Q: What does MACE-MPA-0 (machine-learned potential) give for HfTaGe [Ima2]?
A: The volume is 18.0 Å³ per atom.

Q: What does r2SCAN give for Al1 Lu2 Pt2 [Immm, No. 71]?
A: The volume is 19.7 Å³ per atom.

Q: What does LDA give for Co1 Ga2 Ni1 [P4/mmm, No. 123]?
A: The volume is 11.4 Å³ per atom.

Task: estimate the HSE06 result for K3 S1 Se3 Ta1 [Cm, No. 8].
Answer: volume 33.4 Å³ per atom

Q: What does LDA give for PtAs2 (platinum diarsenide) [C2/c, No. 15]?
A: The volume is 19.2 Å³ per atom.
When PtAs2 (Pa-3) is measured, the volume is 17.70 Å³/atom (diffraction).

Q: What does EAM (force field) give for Ag1 Pd5 [P4/mmm, No. 123]?
A: The volume is 15.1 Å³ per atom.

Task: estimate the r2SCAN+D3(BJ)+SOC result for FrHO [Cmc21].
Answer: volume 19.4 Å³ per atom

Task: estimate the r2SCAN result for Al1 Cu1 Mo1 Ni1 [F-43m, No. 216].
Answer: volume 13.0 Å³ per atom

Q: What does PBEsol give for S4 Ta1 [P4/mcc, No. 124]?
A: The volume is 18.3 Å³ per atom.

Task: estimate the SevenNet-0+D3(BJ) (machine-learned potential) result for Al1 F1 O4 Sr3 [I4/mcm, No. 140].
Answer: volume 14.2 Å³ per atom

Task: estimate the PBEsol result for CdB2O4 (cadmium metaborate) [Cccm, No. 66] (+0.8% uniaxial strain along [100]).
Answer: volume 9.4 Å³ per atom

Q: What does SevenNet-l3i5 (machine-learned potential) give for Cu1 S2 Se1 Sn1 Y1 [Cc, No. 9]?
A: The volume is 22.8 Å³ per atom.

Q: What does vdW-DF3-opt2 give for Hf2WIn [P4/mmm]?
A: The volume is 19.7 Å³ per atom.

Task: estimate the PBEsol result for Al3 As1 Sb2 Se3 Zn3 [Cm, No. 8].
Answer: volume 24.7 Å³ per atom

Q: What does PET-OMAD-S (machine-learned potential) give for RbKPdC2 [P3m1]?
A: The volume is 24.7 Å³ per atom.

Task: estimate the HSE06 result for Ga1 Pt2 Sc1 [I4/mmm, No. 139].
Answer: volume 15.8 Å³ per atom

Q: What does BEEF-vdW give for Bi2 Sr1 Zn2 [P-3m1, No. 164]?
A: The volume is 31.3 Å³ per atom.

Q: What does PET-MAD-S 1.6 (machine-learned potential) give for Ag1 Zn1 Zr2 [Pmm2, No. 25]?
A: The volume is 19.4 Å³ per atom.

Q: What does MACE-MPA-0 (machine-learned potential) give for HfIn3N4 [Pm-3m] (+0.8% biaxial strain in the (110) plane)?
A: The volume is 13.0 Å³ per atom.

Task: estimate the HSE06 result for Mo1 V1 [Imma, No. 74].
Answer: volume 14.1 Å³ per atom

Q: What does BEEF-vdW give for Al1 C1 Hf2 [C2/m, No. 12]?
A: The volume is 16.6 Å³ per atom.

Task: estimate the HSE06 result for Si1 W1 [Amm2, No. 38].
Answer: volume 14.7 Å³ per atom

Q: What does LDA give for Bi4Te3S3 [Pmn21]?
A: The volume is 30.2 Å³ per atom.

Task: estimate the PET-MAD-S 1.6 (machine-learned potential) result for Ag3C3N3TeS2 [Cm].
Answer: volume 25.0 Å³ per atom

Q: What does optB88-vdW give for B1 In3 N3 P1 [P3m1, No. 156]?
A: The volume is 15.1 Å³ per atom.

Task: estimate the PBEsol result for La2Ga2TeSe3 [Pm].
Answer: volume 24.9 Å³ per atom

Task: estimate the r2SCAN+SOC result for C1 Hf6 [P-31m, No. 162].
Answer: volume 20.1 Å³ per atom

Q: What does HSE06 give for As2 Mg2 Sr1 [I4/mmm, No. 139]?
A: The volume is 24.3 Å³ per atom.

Task: estimate the HISS result for Co3 Si1 [Pm-3m, No. 221].
Answer: volume 11.6 Å³ per atom

Q: What does GFN1-xTB (tight binding) give for rutile ruthenium dioxide?
A: The volume is 10.6 Å³ per atom.
Experimentally, it has a volume of 10.45 Å³/atom (diffraction).

Task: estimate the r2SCAN result for C1 Ge2 Si3 [I-4m2, No. 119].
Answer: volume 17.1 Å³ per atom

Task: estimate the SevenNet-0+D3(BJ) (machine-learned potential) result for Ga1 Ge1 Sb1 Se1 [P3m1, No. 156].
Answer: volume 26.0 Å³ per atom